With AM05, we obtain for SrGeN2O8 (C2/m) (remark: doubtful: it includes the strain energy of another functional's geometry) an E_f of -0.82 eV atom⁻¹. Calculations on Ag2TlSe2 (I4/mmm) with DFT (r2SCAN) yield an E_f of -0.19 eV atom⁻¹. With hybrid DFT (HSE06), we obtain for RbBrCl2 (R-3m) (+2% biaxial strain in the (0001) plane, other dimensions held) a mean nearest-neighbour (NN) spacing of 2.655 Å, a minimum distance from Br to its nearest neighbors of 2.383 Å and a longest Br–X distance (X = first-shell neighbor) of 2.383 Å. Calculations on mercuric chloride (Pnma) (ε_biax = +1.5% in the (100) plane) with PET-OMat-S+D3(BJ) (machine-learned potential) yield an E_strained − E_unstrained of 0.929 meV atom⁻¹ and a mean in-plane normal stress in the tension-positive convention of 0.321 GPa. Calculations on Pt2Se3 (R-3m) (ε_biax = -1% in the (0001) plane) with rev-vdW-DF2 yield a N(E) within ~0.2 eV of EF of 0.280 states/eV per atom, an E_strained − E_unstrained of 2.251 meV atom⁻¹ and a mean in-plane normal stress in the tension-positive convention of -1.805 GPa. Calculations on V2Co3Cu (Amm2) with PET-OMat-S (machine-learned potential) yield an E_f of -0.04 eV atom⁻¹. Calculations on zirconium monosulfide (P4/nmm) with DFT (LDA) yield a V/N of 16.9 A^3/atom. In experiments on ZrS (P4/nmm), the volume is 19.88 Å³/atom (diffraction). Calculations on CoPd3 (I4/mmm) with DFT-PBEsol yield a mL (most magnetic element) of 0.121 Bohr magnetons. Calculations on beta-W-type Nb3In (under uniaxial strain of +1.5% in the [110] direction) with LAK yield a N(E) within ~0.2 eV of EF of 1.341 states/eV per atom. Calculations on PtMn (P4/mmm) (under uniaxial strain of +0.75% in the [100] direction) with HISS yield an E_strained − E_unstrained of 0.565 meV atom⁻¹ and a uniaxial stress (tension positive) of 1.387 GPa. Calculations on NiSb4Te7 (P-3m1) (external pressure of 8 GPa) with optPBE-vdW yield a V/N of 26.8 A^3/atom. Calculations on AuIn3Sb2Te2 (P-4m2) with vdW-DF-C09 yield a V/N of 34.6 A^3/atom.